crystal  space group  case  theory  remark  result  experiment
CaHCl  P63/mmc  -  DFT (PBE)  -  density 2.427 g/cc; ⟨d_NN⟩ 2.487 Å; length of lattice vector a 3.847 Å; c 8.171 Å; average of the 12 shortest interatomic distances from the Cl site 3.018 Å  CaHCl (PbClF type, P4/nmm): density 2.45 g/cm³ (298 K)
SnTi2Ba3O9  Pmm2  -  rigid-ion Morse (force field)  doubtful  volume 13 Å³ per atom  -
novgorodovaite (CaCH2O3Cl)  -  under biaxial strain of +1% in the (001) plane  DFT (LDA)  -  computed smallest direct gap 3.583 eV  -
SnGeTi2O8  P3  at 1.5 gigapascals  MACE-MPA-0 (machine-learned potential)  -  volume 21 Å³ per atom  -
hcp Ru  P63/mmc  under biaxial strain of -1.6% in the (10-10) plane  GFN1-xTB (tight binding)  -  volume 14 Å³ per atom  unstrained Ru (P63/mmc): volume 13.57 Å³/atom (diffraction)
CrNbMo2C2  P3m1  -  DFT (PBEsol)  -  density 8.327 g/cc; ⟨d_NN⟩ 2.067 Å; length of lattice vector a 3.012 Å; c 9.158 Å; average of the 3 shortest interatomic distances from the Cr site 1.987 Å  -
W2CaBaO8  I-4  -  DFT (LDA)  -  computed smallest direct gap 4.091 eV  -
Mo2SSe3  -  two-dimensional (2D) nanosheet, both in-plane lattice constants changed by +0.75%  CHGNet 0.3.0 (machine-learned potential)  -  lowest optical phonon frequency at Γ (imaginary shown as negative) 100.1 cm-1  -
MnCoO3  R-3  under biaxial strain of +1.6% in the (0001) plane  DFT (PBEsol)  not the ground state  volume 9 Å³ per atom  -
Pd9Cr2Zr  I4/mmm  -  DFT (PBE)  -  largest on-site spin moment 3.110 Bohr magnetons  -
Co2MoVP4  P-6m2  -  DFT (LDA)  -  ΔH_f -0.8 eV atom⁻¹  -
SnPb2S2Se  Imm2  under uniaxial strain of +2% in the [100] direction, other dimensions fixed  DFT (PBEsol)  -  energy difference ΔE with respect to the unstrained lattice 2.820 meV atom⁻¹; longitudinal stress in uniaxial tension (+) or compression (−) 1.888 GPa  -
Ni4Co3Cu3  P4mm  -  MACE-MPA-0 (machine-learned potential)  -  K_0 176 GPa  -
AgAlPt3O8  R3m  +2% biaxial strain in the (0001) plane, other dimensions held  DFT (PBEsol)  doubtful  average electron effective mass 1.20 mₑ  -
ReNaO4  I41/a  under biaxial strain of +3.6% in the (001) plane  MACE-MPA-0 (machine-learned potential)  -  volume 16 Å³ per atom  -
Cd2SbCl  P3m1  -  PET-OMat-S (machine-learned potential)  -  ΔH_f -0.4 eV atom⁻¹  -
AlSc3N4  Pmmm  -  DFT (PBEsol)  -  volume 11 Å³ per atom  -
NbLaO4  I41/a  under biaxial strain of +1.5% in the (001) plane  DFT (PBEsol)  -  computed smallest direct gap 4.176 eV  NbLaO4 (C2/c): optical gap 4.35 eV (from a fit that allows for excitons, at an unstated temperature, by diffuse reflectance, on a powder)
NiCoRuGe6  P3m1  +1.8% shear deformation between [1-100] and [0001]  DFT (PBEsol)  -  computed energy gap 0.0 eV  -
Sn2PbSrO6  I-42m  -  r2SCAN+rVV10  -  computed smallest direct gap 2.699 eV  -
zinc-blende InSb  F-43m  -2% uniaxial strain along [110]  DFT (PBE)  -  computed energy gap 0.0 eV  unstrained InSb (zincblende, F-43m): band gap 0.17 eV (300 K)
Hf2ZrTiS8  P-42m  -  SevenNet-l3i5 (machine-learned potential)  without LO-TO splitting  highest-frequency Γ mode without LO–TO splitting 366 cm-1  -
Ga2Cu2SSe3  C2  -  PET-OMat-S (machine-learned potential)  -  K_0 63 GPa  -
TaN  P63/mmc  under biaxial strain of -3% in the (0001) plane  optB88-vdW  -  lowest optical phonon frequency at Γ (imaginary shown as negative) 151.2 cm-1  -